Calculated properties

Crystal  Symmetry  Method  net magnetic moment μ [Bohr magnetons per atom]  expt.
La$_4$Fe$_2$Sn$_5$  No. 2  DFT (r2SCAN)  0.00  -
La$_6$Si$_2$Bi  No. 71  DFT (r2SCAN)  0.28  -
Y$_2$Cr$_2$Co$_{15}$  No. 166  DFT (r2SCAN)  1.22  -
La$_2$AgAs  No. 63  r²SCAN+rVV10  0.07  -
RbAgScCl$_6$  No. 5  r²SCAN+rVV10  0.11  -
KGdS$_2$  No. 166  r²SCAN+rVV10  0.00  -
RbNpCl6  P-31c  r²SCAN+U  0.00  -
Cs$_3$Ag$_2$MnBr$_9$  No. 164  r²SCAN+U+rVV10  0.00  -
Mn(C$_3$H$_6$O)$_2$(SCN)$_2$  No. 2  r²SCAN+rVV10  0.00  -
Fe$_3$CoPt$_{12}$  No. 123  DFT (r2SCAN)  0.00  -
Tl$_2$HgNpBr$_8$  No. 10  r²SCAN+rVV10  0.25  -
Ba$_5$Ga  No. 123  DFT (r2SCAN)  0.00  -
Na$_2$Ag$_3$Cl$_8$  No. 12  r²SCAN+rVV10  0.00  -
BiVSe$_2$  No. 5  DFT (r2SCAN)  0.00  -
LiSrGdSe3  C2/m  r²SCAN+rVV10  0.00  -
Ba$_8$FeNb$_6$O$_{24}$  No. 12  r²SCAN+U  0.00  -
Eu(SH)I  No. 186  r²SCAN+rVV10  1.75  -
Y$_6$ZnIn$_2$  No. 189  DFT (r2SCAN)  0.47  -
Co$_2$ZrIn  No. 225  DFT (r2SCAN)  0.00  -
HfMnAl  Imma  DFT (r2SCAN)  0.00  -
Li$_2$CeYF$_8$  No. 82  r²SCAN+U  0.08  -
K2Co2Cl7  P21  r²SCAN+U+rVV10  0.00  -
CsBe$_2$VF$_8$  No. 148  r²SCAN+U  0.17  -
γ-NaFeO$_2$  -  r²SCAN+U  0.00  NaFeO2 (R-3m): saturation moment per atom 1.25 μB (in a saturating field, pulsed-field magnetization to 25 T)